hybrid DFT (HSE06) run on trigonal Hf5Na4O12 (P-3m1) finished: calculated minimum direct band gap = 3.94 eV, calculated energy gap including spin-orbit interaction = 3.94 eV
DFT (r2SCAN) run on tetragonal Cu2MgY2 (P4/mbm) finished: spin polarization P of the electric current (P < 0 for minority spin) = 0.00 %, minimum directional plasma frequency = 4.00 eV, free-carrier plasma frequency along the direction where it is highest = 4.06 eV, ρλ product = 11.9 10⁻¹⁶ Ω m², minimum ρλ over the transport axes = 11.1 10⁻¹⁶ Ω m², highest ρλ among the transport axes = 12.3 10⁻¹⁶ Ω m²
r2SCAN+rVV10, for the best-conducting or the mean polarisation run on orthorhombic InCa2N (Cmcm) (remark: above a zero of ε1 at 0.43 eV that is too damped to count) finished: energy ħω_pl of the lowest plasma resonance (highest-conductivity or mean polarisation) = 11.17 eV
r2SCAN+U run on triclinic CuRb4Si2O7 (P-1) finished: incompressibility = 38 GPa
DFT (r2SCAN) run on wadsleyite (magnesium orthosilicate) finished: ΔE_f = -3.0 eV/atom; vs measured: formation enthalpy -2139 kJ/mol, or -3.1676 eV/atom (wadsleyite, 298 K)
G0W0@r2SCAN run on chalcopyrite SnMgP2, start: r²SCAN finished: minimum direct band gap E_g (G0W0 on r2SCAN) = 2.29 eV, ΔE_g (direct minus fundamental, G0W0 from r²SCAN) = 0.00 eV
Meep, on r2SCAN run on orthorhombic GaZnAg2 (Imm2) finished: wire-grid extinction ratio (ER) at λ = 193 nm = 6.8 dB, pass-axis transmittance of the wire grid at 193 nm = 21 %
hybrid DFT (HSE06) run on rhombohedral HgMgTe2 (R3m) finished: κ_lat (a axis, 300 K, HSE06 BTE) = 2.79 W/m·K, lattice thermal conductivity κ_b at 300 K from HSE06 BTE calculations = 2.79 W/m·K, HSE06 lattice thermal conductivity κ_lat in the c direction at 300 K from the phonon Boltzmann equation = 2.01 W/m·K, κ-weighted median phonon MFP (HSE06, BTE, 300 K) = 58.1 nm, Tr(κ_L)/3 of the isotope-pure crystal at 300 K from the phonon Boltzmann equation with HSE06 = 2.55 W/m·K, relative weight of the four-phonon channel in the scattering of phonons that carry heat, from HSE06-based Boltzmann transport at 300 K = 28.0 %
HSEsol run on tetragonal Cs5Te3 (I4/m) finished: static k value = 9
DFT (r2SCAN) run on ThTi2O6 (C2/c) finished: net magnetic moment μ = 0.0 Bohr magnetons per atom
r2SCAN+rVV10 run on monoclinic tetraphosphorus hexaoxide (P21/m) finished: ρ = 2.46 g cm⁻³, signed distance to the hull of all other phases (positive above) = 183 meV atom⁻¹, cohesive energy = 4.75 eV/atom; vs measured: density 2.135 g/cm³ (294 K, dilatometry), cohesive energy 4393.7 kJ/mol (enthalpy of atomisation at 298.15 K)
DFT (r2SCAN) run on Cd2Sn2SbP3 (C2), (110) surface finished: surface energy = 0.7 J m⁻²
full matrix elements in PBEsol, on HSE06's bands run on ZB gallium(III) arsenide finished: electron mobility calculated with full electron–phonon matrix elements = 13000 cm2/V·s, hole mobility calculated with full matrix elements = 470 cm2/V·s
DFT (r2SCAN) run on hexagonal Ti3N (P63/mmc) finished: shear modulus of elasticity = 36.9 GPa, elastic modulus = 103 GPa
DFT (r2SCAN) run on monoclinic lead scandium antimonate (C2/c) finished: volume = 13 Å3/atom
DFT (r2SCAN) run on Y6Ir2O (P21/c) finished: volume = 24 Å3/atom
r2SCAN+rVV10 run on tetragonal scandium oxyfluoride (P4/mmm) finished: volume = 12 Å3/atom; vs measured: ScOF (P21/c): volume 11.46 Å³/atom (diffraction)
Ziman's formula (on r2SCAN's electron-phonon coupling, with PBEsol's spin-orbit correction) run on orthorhombic GaTa3Si (Cmmm) finished: r2SCAN phonon-limited temperature coefficient of resistivity α at 300 K with any correction for spin-orbit coupling = 0.365 % per K
DFT (r2SCAN) run on monoclinic Sc6GeS5 (C2/m) finished: ρ = 3.81 g cm⁻³, signed distance to the hull of all other phases (positive above) = 7 meV atom⁻¹, cohesive energy = 5.51 eV/atom, electronic density of states at the Fermi level N(E_F) = 0.43 per eV per atom
r2SCAN+rVV10 run on Sr8Bi5I (I-4) finished: volume = 37 Å3/atom
r2SCAN+U run on monoclinic Cr10Fe5Li3O24 (Cm) finished: largest atomic magnetic moment = 3.94 Bohr magnetons, saturation magnetization = 0.35 T, ferromagnetic stabilization energy relative to the lowest competing magnetic order = -100 meV per magnetic atom
DFT (r2SCAN) run on orthorhombic Rh6Mg5Ge (Immm), (100) face finished: work function φ = 4.3 eV
hybrid DFT (HSE06) run on RbHfF5 (P21/c) finished: calculated minimum direct band gap = 9.13 eV, calculated energy gap including spin-orbit interaction = 9.08 eV
r2SCAN with spin-orbit coupling run on orthorhombic Ga3Y2Ge (Pmm2) finished: average spin splitting at the Fermi level (r2SCAN) = 5 meV
r2SCAN+rVV10 run on Tl3AsS3 (R3m), (12-32) surface finished: surface energy = 0.3 J m⁻²
DFT (r2SCAN) run on hexagonal In3Zr5 (P63/mcm) finished: calculated band gap E_g = 0.0 eV
vdW-DF3-opt2 run on rhombohedral Ge3Te4 (R-3m) finished: net magnetic moment μ = 0.0 Bohr magnetons per atom
DFT (r2SCAN) run on orthorhombic Sc2SO6 (P212121) finished: electronic contribution to the dielectric constant from r2SCAN = 4.31
DFT (r2SCAN) run on tetragonal PZT 50/50 (P4mm) finished: ΔE_f = -2.6 eV/atom
DD-r2SCANH with spin-orbit coupling run on orthorhombic InScTe3 (Cmc21) finished: DD-r2SCANH minimum direct gap minus fundamental gap = 0.11 eV
r2SCAN, with independent particles run on orthorhombic NiTiSi (Pnma) finished: film extinction coefficient at 248 nm = 2.20, refractive index n of the film at 248 nm = 2.39
Boltzmann equation in the hybrid HSE06 run on Mg2HgCdSe4 (I-42m), temperature: 300 finished: average lattice thermal conductivity at 300 K from the Boltzmann transport equation (HSE06) = 2.84 W/m·K, lowest directional lattice thermal conductivity at 300 K from the Boltzmann transport equation with HSE06 = 2.06 W/m·K, max-to-min anisotropy ratio of the phonon thermal conductivity at 300 K from HSE06 BTE calculations = 1.57, mean ratio of phonon linewidth to phonon frequency at 300 K from the Boltzmann equation with HSE06 force constants = 1.89 %, relative coherence contribution to the lattice thermal conductivity at 300 K (BTE, HSE06) = 3.24 %